Task: estimate the MS-B86bl result for Zr2ZnAl (Pmmm).
Answer: atomic volume 18.9 Å3/atom

Task: estimate the r2SCAN result for AgTl2GaF6 (P-3m1).
Answer: atomic volume 18.3 Å3/atom

Task: estimate the HSE06 result for BiYNa2TeSe3 (#6).
Answer: atomic volume 27.9 Å3/atom

Q: What does r2SCAN+D3(BJ) give for RbHS (R3m) (at 3 GPa)?
A: The atomic volume is 21.4 Å3/atom.

Q: What does PET-OMat-S (machine-learned potential) give for Ga5N2As3 (#119)?
A: The atomic volume is 18.2 Å3/atom.

Q: What does AM05 give for the titanium hafnium molybdenum carbide TiHfMoC3 (#44)?
A: The atomic volume is 10.6 Å3/atom.

Task: estimate the r2SCAN result for In6P5As (#115).
Answer: atomic volume 26.2 Å3/atom

Q: What does r2SCAN give for the Ti-Nb-Ni compound TiNbNi (#69)?
A: The atomic volume is 15.1 Å3/atom.

Q: What does SCAN give for the Ag-Zn-In compound AgZnIn (#216)?
A: The atomic volume is 20.5 Å3/atom.

Measurements on unstrained TiO2 (I41/amd) find a volume of 11.37 Å³/atom (298 K, diffraction).
Task: estimate the Buckingham (force field) result for anatase TiO2 (ε_[001] = -0.8%, uniaxial).
Answer: atomic volume 11.3 Å3/atom

Task: estimate the MACE-MPA-0 (machine-learned potential) result for the iridium carbide IrC (#194).
Answer: atomic volume 10.0 Å3/atom

Task: estimate the WC result for LiZrCu4 (F-43m).
Answer: atomic volume 13.7 Å3/atom

Experimentally, unstrained Pt (Fm-3m) has a volume of 15.09 Å³/atom (diffraction).
Q: What does GFN1-xTB (tight binding) give for fcc Pt (biaxial ε_∥ = +0.75%, (111) plane)?
A: The atomic volume is 17.2 Å3/atom.

Experiment gives InRh (Pm-3m) a volume of 16.32 Å³/atom (diffraction).
Q: What does PBEsol give for CsCl-type InRh (#221)?
A: The atomic volume is 16.2 Å3/atom.

Q: What does HSE06 give for Ga4InP3Sb2 (#160) (biaxial ε_∥ = +3%, (0001) plane)?
A: The atomic volume is 25.9 Å3/atom.

Task: estimate the LAK result for PbB2SnO6 (#148) (ε_[0001] = +3%, uniaxial).
Answer: atomic volume 12.6 Å3/atom

Task: estimate the HSE06 result for CdCu2GeTe4 (#121).
Answer: atomic volume 28.9 Å3/atom

Task: estimate the rVV10 result for the potassium thorium bromide K2ThBr6 (#162) (ε_[11-20] = +2%, uniaxial).
Answer: atomic volume 39.1 Å3/atom

Q: What does PBEsol give for Cs2RbKClF3 (Pm)?
A: The atomic volume is 27.6 Å3/atom.

Task: estimate the SG4 result for the lead tin sulfide Pb2SnS3 (#71) (biaxial ε_∥ = +0.5%, (010) plane).
Answer: atomic volume 25.0 Å3/atom

Task: estimate the HSE06+D3(BJ) result for the silver zirconium chloride Ag2ZrCl6 (#148) (biaxial ε_∥ = +1%, (0001) plane).
Answer: atomic volume 24.2 Å3/atom

Task: estimate the GFN1-xTB (tight binding) result for the gallium aluminum phosphide Ga2AlP3 (#156) (biaxial ε_∥ = +2%, (0001) plane).
Answer: atomic volume 22.8 Å3/atom

In the lab, AgInTe2 (I-42d) shows a volume of 33.02 Å³/atom (diffraction).
Q: What does vdW-DF2 give for the silver indium telluride AgInTe2 (#121)?
A: The atomic volume is 40.0 Å3/atom.

Task: estimate the HSE06 result for the Mn-Fe-Pt-Ni compound MnFePt2Ni8 (#12).
Answer: atomic volume 12.3 Å3/atom

Q: What does r2SCAN give for the lanthanum yttrium lutetium oxide La2YLuO6 (#187)?
A: The atomic volume is 20.3 Å3/atom.

Experimentally, As2O3 (P21/c) has a volume of 16.56 Å³/atom (diffraction).
Task: estimate the PBEsol result for As2O3 (#114).
Answer: atomic volume 16.1 Å3/atom

Q: What does mBEEF give for Sr3OSe2 (P-3m1)?
A: The atomic volume is 26.3 Å3/atom.

Task: estimate the r2SCAN result for the calcium oxide CaO2 (#63).
Answer: atomic volume 14.0 Å3/atom

Task: estimate the PET-OMat-S (machine-learned potential) result for the Ti-Pd-Zn compound Ti2PdZn (#139).
Answer: atomic volume 15.7 Å3/atom

Task: estimate the PBEsol result for Sr2Au (Fm-3m).
Answer: atomic volume 35.7 Å3/atom

Q: What does HSE06 give for the V-Co-Zn compound VCo3Zn2 (#123)?
A: The atomic volume is 11.4 Å3/atom.

Task: estimate the PET-OMAD-S (machine-learned potential) result for Zn3CdS2Se2 (#38).
Answer: atomic volume 22.1 Å3/atom